Computed values

At the r²SCAN level, Rb3TlSi2Se6 (P1) shows an average high-frequency dielectric constant of 4.248 and a long-wavelength index of refraction (isotropic average) of 2.061.
According to r²SCAN, Ba2LaNbO6 (R-3) has a cell volume per atom of 16.2 Å3/atom. In the lab, Ba2LaNbO6 (C2/m) shows a volume of 16.10 Å³/atom (diffraction).
At the HSE06 level, tetragonal BiInO₂S (P4mm) (in the BiGaO₂S lattice) shows a calculated band gap E_g of 2.68 eV.
At the SCAN level, monoclinic BiTe₂ (C2/m) shows a calculated lowest direct bandgap of 0.318 eV.
According to HSE06, hexagonal Zr₂As (P6̄2m) has a near-Fermi-level density of states (DOS, window half-width ≈ 0.2 eV) of 0.544 states/eV per atom, a shear modulus (VRH average) of 74.34 GPa, a polycrystalline Young's modulus (Hill) of 189.6 GPa, an elastic modulus C11 of 233.9 GPa, an elastic modulus C12 of 100.7 GPa and an elastic modulus C13 of 93.21 GPa.
According to ωB97X, monoclinic BaAs₂Sb (C2/m) has a calculated lowest direct bandgap of 4.843 eV.
According to r²SCAN, rhombohedral TaNbCo₃Ag (R3m) (in the TaNbCo₃Cu lattice) has a lowest zone-center optical phonon frequency (negative if imaginary) of -106.9 cm^-1.
At the r²SCAN level, tetragonal Ta₂GeSi₃ (P4/nmm) (in the W₂GeSi₃ lattice) shows a calculated band gap E_g of 0.00 eV. Experiment gives unstrained TaGe0.5Si1.5 (alloy) a band gap of 0 eV (metallic, no gap).